Computed values

1. ordered SrTe0.8Se0.2 (C2/m): SevenNet-0 (machine-learned potential) elastic Debye temperature 187.5 K
2. AuAg4 (I4/m), pressure: 5 GPa: mBEEF volume 17 Å³/atom
3. CaLa2AlO (P4/mmm): DFT-HSE06 density of states within about 0.2 eV of the Fermi level 0.387 states/eV per atom, shear modulus (Hill average) 42.75 GPa, Young's modulus (Hill average) 105.4 GPa, elastic constant C11 133.2 GPa, elastic constant C12 29.50 GPa, elastic constant C13 41.76 GPa
4. wurtz-stannite Ag2CdSiS4: DFT-HSE06 calculated band gap 2.2 eV; vs measured: band gap 2.56 eV (powder, diffuse reflectance)
5. KIrTe2 (P-3m1): DFT-HSE06 calculated smallest direct gap 1.892 eV
6. AuVO3 (Cm): PET-OMAD-S (machine-learned potential) volume 16 Å³/atom
7. Hg2Be3S2Te3 (Imm2): HISS volume 23 Å³/atom
8. Nb2GaB (Cm): DFT-PBEsol calculated band gap 0.0 eV
9. Ba2Zn4Bi3P (C222), ε_biax = +3% in the (001) plane, all other strains zero: DFT-PBEsol lowest optical phonon at the zone centre (negative if imaginary) 33.67 cm⁻¹
10. W2RuAg (Cmmm): DFT-HSE06 calculated band gap 0.0 eV
11. CuAgSi2N2O2 (Pm): DFT-r2SCAN mean distance from the Si site to its 4 nearest neighbours 1.677 Å
12. RbCs5P2 (P3m1): DFT-PBEsol formation energy -0.2 eV/atom